Calculated properties

compound & symmetry & case & functional & remark & result & measured \\
\hline
NaV2O5 & Cmcm & - & r2SCAN0 & - & largest single-site spin moment (m$_{max}$) 0.670 μB & - \\
θ-TaN & P-6m2 & +1% biaxial strain in the (0001) plane & SevenNet-0 (machine-learned potential) & - & volume 11 Å³/atom & unstrained TaN (P-6m2): volume 10.78 Å³/atom (diffraction) \\
C$_3$Ge$_5$Si$_8$ & Pm & at 4 GPa & DFT-r2SCAN & - & volume 17 Å³/atom & - \\
Cd2Ta2O7 & Fd-3m & -1.5% biaxial strain in the (001) plane & DFT-PBEsol & doubtful & E$_{strain}$ 5.627 meV/atom & - \\
ordered W$_{0.5}$Mo$_{0.5}$Ni$_3$ & P-6m2 & - & EAM (force field) & without LO-TO splitting & highest phonon wavenumber at q = 0 (without LO–TO splitting) 294 cm^-1 & - \\
rock-salt HfN & Fm-3m & - & DFT (LDA) & - & formation energy -2.3 eV/atom & formation enthalpy -373.6 kJ/mol (cubic, 298 K) \\
Ge$_5$Si$_7$ & P3m1 & - & DFT-PBE & - & formation energy 0.0 eV/atom & - \\
rhombohedral nickel subselenide & R32 & -1.5% biaxial strain in the (0001) plane, other dimensions held & CHGNet 0.3.0 (machine-learned potential) & - & E$_{strain}$ 4.590 meV/atom; half-trace of the in-plane stress tensor (compression negative) -3.616 GPa & - \\
ordered Ga$_{0.4}$Al$_{0.6}$Sb & R3m & - & PET-OMAD-S (machine-learned potential) & - & volume 29 Å³/atom & - \\
ordered PbSe$_{0.5}$Te$_{0.5}$ & R-3m & +1% biaxial strain in the (0001) plane & DFT-PBE & - & E$_{strain}$ 1.183 meV/atom; half-trace of the in-plane stress tensor (compression negative) 0.619 GPa & - \\
ordered WSe$_{1.5}$S$_{0.5}$ & - & sheet, +1% uniaxial strain along a shortest lattice vector & DFT-PBE & - & electron affinity 3.7 eV & - \\
SnSO4 & Pnma & - & r2SCAN+rVV10 & - & formation energy -1.5 eV/atom & formation enthalpy -887 kJ/mol (298.15 K) \\
CoAuNi2Si4 & Pm & - & DFT-PBEsol & - & theoretical band-gap energy 0.0 eV & - \\
Zr2CSn MAX phase & P63/mmc & -1.5% biaxial strain in the (0001) plane & RPBE & - & electronic density of states near the Fermi level (within about 0.2 eV) 0.403 states/eV per atom & - \\
Ba2SiGeF12 & C2/m & - & HSE06@PBE & - & theoretical E$_g$ (direct) 8.534 eV & - \\
Au3Ag3Sn2 & Pmm2 & at 10 GPa & revPBE & - & electronic density of states near the Fermi level (within about 0.2 eV) 0.294 states/eV per atom & - \\